{"compound": "Li₂SrTa₂Te₇", "space_group": "I4/mmm", "method": "PBEsol", "ρ [g/cm^3]": 6.908, "mean nearest-neighbour distance [Å]": 2.813, "unit-cell edge length a [Å]": 5.593, "lattice parameter c [Å]": 20.85, "first-shell ⟨d⟩ at the Te site [Å]": 2.816}
{"compound": "B32 lithium aluminide", "system": "(111) biaxial strain, ε_∥ = +2%, ε_⊥ = 0", "method": "PBEsol", "min. optical phonon freq. at Γ (imag. as negative) [cm^-1]": 250.0}
{"compound": "Hg₅STe₄", "space_group": "R3m", "method": "Stillinger-Weber (force field)", "G_Hill [GPa]": 15.63, "Hill Young's modulus E_H [GPa]": 42.17, "single-crystal elastic constant C11 [GPa]": 69.89, "single-crystal elastic constant C12 [GPa]": 36.76, "single-crystal elastic constant C13 [GPa]": 33.34, "single-crystal elastic constant C33 [GPa]": 71.70}
{"compound": "Mg3GaAlO6", "space_group": "R3m", "method": "PBE", "electron effective mass [m_e]": 0.33}
{"compound": "hcp Pd", "space_group": "P63/mmc", "method": "PBE", "volume [Å³/atom]": 15.4, "expt.": "Pd (Fm-3m): volume = 14.71 Å³/atom (diffraction)"}
{"compound": "MgCu2-type CaAl₂", "method": "PBEsol", "volume [Å³/atom]": 20.9, "expt.": "volume = 21.49 Å³/atom (diffraction)"}
{"compound": "A15 Cr₃Pt", "space_group": "Pm-3n", "system": "Pm-3n symmetry before relaxation", "method": "rVV10", "formation energy [eV atom⁻¹]": 0.03}
{"compound": "InGa2NAs2", "space_group": "P3m1", "method": "SevenNet-l3i5 (machine-learned potential)", "B_0 [GPa]": 63}
{"compound": "Ga₆PAs₅", "space_group": "P3m1", "method": "PBE0@PBE", "computed electronic band gap [eV]": 2.02}
{"compound": "bixbyite In2O3", "space_group": "Ia-3", "method": "r2SCAN", "computed lowest direct band-gap energy E_dir [eV]": 1.474, "expt.": "band gap = 2.7 eV (cubic bixbyite, single crystal, photoemission)"}
{"compound": "LaBiAl2O6", "space_group": "P42/mcm", "system": "at 4 GPa", "method": "HSEsol", "remark": "doubtful: the step to a band edge, which was taken from another method's bands, may not hold here", "computed electronic band gap [eV]": 4.26}
{"compound": "Hg₂SSe", "space_group": "P3m1", "method": "r2SCAN", "remark": "doubtful: it includes the strain energy of another functional's geometry", "formation energy [eV atom⁻¹]": -0.20}
{"compound": "tantalum pentoxide", "space_group": "C2/m", "method": "PET-OMAD-S (machine-learned potential)", "remark": "doubtful", "volume [Å³/atom]": 13.8, "expt.": "Ta2O5 (Pmmm): volume = 12.73 Å³/atom (diffraction)"}
{"compound": "Mg₆SnZnSe₈", "space_group": "C2/m", "system": "under biaxial strain of -1% in the (001) plane", "method": "PBE", "longest Se–neighbour distance in the first coordination sphere [Å]": 2.906, "strain perpendicular to the (001) plane [%]": 0.683}
{"compound": "Mn₂SnMoO₇", "space_group": "Cm", "system": "under biaxial strain of +2% in the (001) plane", "method": "LDA", "net magnetization [μ_B/atom]": 0.91}
{"compound": "Al₃P₂N", "space_group": "Cmc2₁", "method": "HSE06@PBE", "computed electronic band gap [eV]": 2.70}
{"compound": "K₃BaSe₂Br", "space_group": "P4/mmm", "method": "PBEsol", "unit-cell edge length a [Å]": 6.523, "lattice parameter c [Å]": 6.449, "ρ [g/cm^3]": 2.980, "mean nearest-neighbour distance [Å]": 3.230}
{"compound": "Pb3HfTi2S9", "space_group": "Cmmm", "method": "PBEsol", "formation energy [eV atom⁻¹]": -0.88}
{"compound": "Pd₂GeSi", "space_group": "P2₁", "method": "PBE", "ρ [g/cm^3]": 8.270, "mean nearest-neighbour distance [Å]": 2.503, "unit-cell edge length a [Å]": 4.968, "unit cell dimension b [Å]": 4.732, "lattice parameter c [Å]": 5.389, "lattice angle β of the conventional cell [degrees]": 96.30}
{"compound": "BaSrZrTiO₆", "space_group": "Pmm2", "system": "under uniaxial strain of +1.5% in the [001] direction", "method": "PBE", "volume [Å³/atom]": 14.1}
{"compound": "GaAlPSb", "space_group": "Pmm2", "method": "PW91", "remark": "doubtful: the gap is so narrow that the bands may be inverted", "orientationally averaged effective hole mass (harmonic average) [m_e]": 0.135}
{"compound": "WMoTe₄", "space_group": "Pm", "system": "under biaxial strain of -3% in the (001) plane", "method": "rev-vdW-DF2", "computed electronic band gap [eV]": 0.00}
{"compound": "B2 RuSc", "space_group": "Pm-3m", "method": "r2SCAN", "density of states within about 0.2 eV of the Fermi energy [states/eV per atom]": 0.824, "⟨v_F⟩ [10⁵ m/s]": 5.660}
{"compound": "Pb2LaNbO6", "space_group": "C2/m", "method": "PBE", "computed lowest direct band-gap energy E_dir [eV]": 2.077}
{"compound": "CdAlS2Cl", "space_group": "P2/m", "system": "at 4.5 GPa", "method": "r2SCAN+D3(BJ)", "computed lowest direct band-gap energy E_dir [eV]": 2.403}
{"compound": "zirconium tetraiodide", "space_group": "P-43m", "system": "under biaxial strain of +1% in the (001) plane", "method": "LDA", "volume [Å³/atom]": 42.3}
{"compound": "Mg₄ZrSnO₈", "space_group": "F-43m", "method": "MACE-MPA-0 (machine-learned potential)", "min. optical phonon freq. at Γ (imag. as negative) [cm^-1]": 134.3}
{"compound": "InAl2BP4", "space_group": "P3m1", "system": "-0.75% uniaxial strain along [0001]", "method": "PBEsol", "volume [Å³/atom]": 19.3}
{"compound": "HfPtSi", "space_group": "F-43m", "method": "PBE", "min. optical phonon freq. at Γ (imag. as negative) [cm^-1]": 177.7, "one-third of the trace of the high-frequency dielectric tensor": 15.65, "directionally averaged long-wavelength refractive index": 3.956, "linear birefringence (e-ray index minus o-ray index)": 0.000}
{"compound": "CuInP2Se6", "system": "sheet", "method": "PBEsol", "unit-cell edge length a [Å]": 6.330, "mean nearest-neighbour distance [Å]": 2.305, "thickness between the outermost atoms [Å]": 3.381, "distance from selenium to the closest atom in its first coordination shell [Å]": 2.207, "longest Se–neighbour distance in the first coordination sphere [Å]": 2.207}
{"compound": "CuSe₃", "space_group": "P4/mmm", "method": "PBE+D3(BJ)", "⟨v_F⟩ [10⁵ m/s]": 11.69}
{"compound": "HfZrTi₂S₈", "space_group": "P3m1", "system": "under biaxial strain of +1.5% in the (0001) plane", "method": "optB88-vdW", "computed electronic band gap [eV]": 0.26}